Simulation summary

Within r²SCAN, monoclinic AgCrHfS₄ [Cm] is found to have a formation energy of -1.17 eV/atom.
Within r²SCAN, orthorhombic Fr₃RbF₄ [Cmmm] is found to have a formation energy of -2.77 eV/atom.
Within r2SCAN+rVV10, tetragonal Y₄GeTe₃ [I4/mmm] is found to have a formation energy of -1.51 eV/atom.
orthorhombic YZr₃Ir₂ [Pmc2₁] was studied in r²SCAN, where its formation energy equals -0.78 eV/atom.
TiTaNb2 [P4/mmm] was studied in r²SCAN, where its formation energy equals 0.05 eV/atom.
tetragonal Sr₂Mg₃Zn₄Al [P4̄m2] was studied in r²SCAN, where its formation energy equals -0.14 eV/atom.
Within r2SCAN+rVV10, trigonal Rb₃Ag₂HgBr₉ [P3̄m1] is found to have a formation energy of -1.06 eV/atom.
Within r²SCAN, MnRu [Pnma] is found to have a formation energy of -0.07 eV/atom.
Within r2SCAN+rVV10, trigonal copper indium diselenide (CuInSe₂) [P3m1] is found to have a formation energy of -0.47 eV/atom. When CuInSe2 (I-42d) is measured, the formation enthalpy is -200 kJ/mol.
Ca2Pt6AsP [Pmmn] was studied in r²SCAN, where its formation energy equals -0.84 eV/atom.
potassium Kurrol's salt (KPO₃) [P2₁/c] was studied in r²SCAN, where its formation energy equals -2.45 eV/atom. As measured, KPO3 (P21/c) has a formation enthalpy of -1246 kJ/mol (monoclinic).
monoclinic K₂SrNpCl₈ [P2/m] was studied in r2SCAN+rVV10, where its formation energy equals -2.40 eV/atom.
Within r²SCAN, tetragonal Ta₄Nb₄Rh [I4/mmm] is found to have a formation energy of -0.19 eV/atom.
rhombohedral MgIn₁₂Ga₇ [R3̄] was studied in r²SCAN, where its formation energy equals 0.02 eV/atom.
rhombohedral Ag₄CdCl₈ [R3̄] was studied in r2SCAN+rVV10, where its formation energy equals -0.77 eV/atom.
Within r2SCAN+rVV10, Hg3Te2I2 [C2/c] is found to have a formation energy of -0.29 eV/atom.
Within r2SCAN+rVV10, tetragonal Cs₅CuO₂Se [P4/mmm] is found to have a formation energy of -1.23 eV/atom.
Within r²SCAN, Ca5Mg2 [R-3m] is found to have a formation energy of -0.02 eV/atom.
orthorhombic Sr₂Ni₃Sn₂ [Pmma] was studied in r²SCAN, where its formation energy equals -0.36 eV/atom.
monoclinic NaAsF₄ [P2₁/c] was studied in r2SCAN+rVV10, where its formation energy equals -2.54 eV/atom.
Within r²SCAN, monoclinic La₁₂Co₅Al [C2/m] is found to have a formation energy of -0.06 eV/atom.
Within r²SCAN, D019 lanthanum trialuminide is found to have a formation energy of -0.48 eV/atom. Measurements on it find a formation enthalpy of -0.456 eV/atom (powder, direct calorimetry).
Within r2SCAN+U, monoclinic Tl₂PuO₄ [C2/m] is found to have a formation energy of -1.88 eV/atom.
tetragonal TaNb₂In [P4/mmm] was studied in r²SCAN, where its formation energy equals -0.07 eV/atom.